LiAsSe2 (Cc) by PBEsol -> cell parameter a 12.23 angstrom, lattice constant b 5.381 angstrom, lattice parameter c 5.476 angstrom, mass density 4.814 g/cm³, average distance from each atom to its closest neighbor 2.470 angstrom, β (conventional cell) 113.4 deg
pre-perovskite PbTiO3 (I4/m) by PBE -> cell parameter a 12.70 angstrom, lattice parameter c 3.794 angstrom, mass density 6.584 g/cm³, average distance from each atom to its closest neighbor 1.928 angstrom, shortest Ti–X distance (X in the first shell) 1.777 angstrom, longest Ti bond length in the first coordination shell 1.963 angstrom; vs experiment: a = 12.385, c = 3.82 Å (293 K, diffraction); PbTiO3 (P4mm): density = 7.9 g/cm³ (single crystal)